Simulation summary

Sr3Be3W2O12 (space group Ia-3d) by DFT (r2SCAN) → formation energy from the elements -2.82 eV per atom
Na2CdGe (space group P6_3/mmc) by DFT (r2SCAN) → bulk modulus B_0 30 GPa
MgPd (space group P4/mmm) by DFT (r2SCAN) → cell volume per atom 15.7 A^3/atom; vs experimental value: MgPd (Pm-3m): volume = 15.19 Å³/atom (diffraction)
V4BeSiSb2 (space group I4/mcm), no spin by DFT (r2SCAN) → cell volume per atom 14.7 A^3/atom